DFT results

According to vdW-DF3-opt2, MoSe2 in P-6m2, No. 187 has an atomic volume of 22.3 Å^3/atom.
According to PET-OMAD-S (machine-learned potential), RbI in P63/mmc, No. 194 has an atomic volume of 48.4 Å^3/atom. Measurements on RbI (Fm-3m) find a volume of 49.21 Å³/atom (diffraction).
According to DFT-r2SCAN, SrCaMgPAs in Cmc21, No. 36 (at a pressure of 0.5 GPa) has an atomic volume of 25.7 Å^3/atom.
At the PET-OMat-S (machine-learned potential) level, Cu2Ga2Al in P-3m1, No. 164 shows an atomic volume of 15.3 Å^3/atom.
According to DFT (LDA), Ge2STe in Cm, No. 8 has an atomic volume of 22.5 Å^3/atom.
At the DFT-PBEsol level, CaAl2Si2-type BaCd2As2 (at a pressure of 2 GPa) shows an atomic volume of 25.8 Å^3/atom.
According to PBE0, NaLiAu2F8 in C2/m has an atomic volume of 14.8 Å^3/atom.
According to r2SCAN+SOC, ZrTiSi in Fmmm has an atomic volume of 17.4 Å^3/atom.